Computed values

At the revPBE+D3 level, MnAl2O4 spinel [Fd-3m] (remark: D3 may have made this false) shows a lattice parameter a of 8.207 angstrom. Experimentally, MnAl2O4 (Fd-3m) has a = 8.271 Å (spinel).
According to G0W0 from HSE06, RbSc(SeO3)2 [P63mc] (on the r2SCAN structure) has a calculated VBM–CBM gap of 7.77 eV. In experiments on it, the optical gap is 4.9 eV (298 K, UV-vis diffuse reflectance).
At the optB86b-vdW level, TiAu₂ [I4/mmm] shows a lattice parameter a of 3.435 angstrom and a cell parameter along the c axis of 8.543 angstrom. In the lab, it shows a = 3.419, c = 8.514 Å (C11b).
According to DFT (PBE), CeSn₃ [Pm3̄m] (remark: in its own antiferromagnetic order) has a magnetic moment of 0.00 μB per atom.
At the r²SCAN0 level, m-ZrO₂ shows a calculated direct band gap of 6.47 eV. Measurements on it find a smallest direct gap of 5.3 eV (monoclinic, electron energy loss spectroscopy).
According to vdW-DF3-opt2, α-VIr has a volume of 13.6 A^3/atom. Experiment gives VIr (Cmmm) a volume of 13.67 Å³/atom (diffraction).
According to revPBE+D3, zinc-blende InSb [F-43m] has a formation energy of 0.01 eV/atom. As measured, InSb (F-43m) has a formation enthalpy of -7.44 kcal/mol, or -0.161 eV/atom (298 K).
At the DFT-LDA level, NaCl-type HfC shows a volume of 11.9 A^3/atom.
At the r²SCAN0 level, ZnIn2Te4 [I-4] shows a formation energy of -0.61 eV/atom.
According to HSE06+D3, C-type Dy₂O₃ (remark: 4f levels left out) has a calculated VBM–CBM gap of 5.59 eV. When Dy2O3 (Ia-3) is measured, the band gap is 4.9 eV (optical edge).
At the HSE06, corrected for spin-orbit coupling level, BaSn₂S₅ [Pccn] shows a calculated direct band gap of 2.68 eV.
At the vdW-DF3-opt2 level, NaYbS2 [R-3m] shows a lattice parameter a of 3.911 angstrom and a cell parameter along the c axis of 19.687 angstrom. Experimentally, it has a = 3.902, c = 19.91 Å (α-NaFeO2 type, X-ray diffraction).